Computed values

La2O7Zr2 (Fd-3m, no. 227)
functional: DFT (r2SCAN)
remark: doubtful
hole mass (harmonic mean over directions): 0.829 m_e

AsBiS3Se2Sn2 (Cm, no. 8)
functional: SG4
volume: 24.9 Å³/atom

CaO4P2 (I4/mmm, no. 139)
functional: hybrid DFT (HSE06)
electron effective mass: 0.32 m_e

Cl2Mg, sheet, strained +0.5% along both in-plane axes
functional: DFT (r2SCAN)
lowest optical phonon at the zone centre (negative if imaginary): 157.7 cm⁻¹

S3SeTaW (P3m1, no. 156)
functional: r2SCAN-L
density of states within about 0.4 eV of the Fermi level: 0.347 states/eV per atom

C5H7N11O6 (P-1, no. 2), under an applied pressure of 0.5 GPa
functional: r2SCAN+D3(BJ)
calculated band gap: 1.81 eV

AgFe2SbTe4 (I-42m, no. 121)
functional: DFT (PBEsol)
remark: not the ground state
elastic constant C13: 35.21 GPa
elastic constant C33: 51.09 GPa
elastic constant C44: 8.92 GPa
largest spin moment on one atom: 2.605 μB
Poisson's ratio (Hill average): 0.389
longitudinal speed of sound in a polycrystal: 2.961 km/s

C34H22S4 (C2/m, no. 12), under an applied pressure of 1 GPa
functional: HSE06+D3(BJ)
electron effective mass: 1.62 m_e

Ag2GeS3 (Cmc21), +2.4% biaxial strain in the (100) plane, other dimensions held
functional: GW (G0W0 from r2SCAN)
calculated band gap: 1.51 eV
measured: unstrained Ag2GeS3 (Cmc21): band gap 1.98 eV (optical absorption edge)

B5AlP5As (P3m1), +3% uniaxial strain along [11-20], other dimensions held
functional: DFT (r2SCAN)
mean distance to the nearest neighbour: 2.018 Å
shortest distance from Al to its first shell of neighbours: 2.223 Å
longest distance from Al to its first shell of neighbours: 2.381 Å

C7H3F2P (P2_1/m, no. 11)
functional: SCAN+rVV10
calculated smallest direct gap: 2.980 eV

AgSbTe2 (Amm2, no. 38)
functional: OFR2
volume: 26.9 Å³/atom
measured: AgSbTe2 (P4/mmm): volume 27.91 Å³/atom (293 K, diffraction)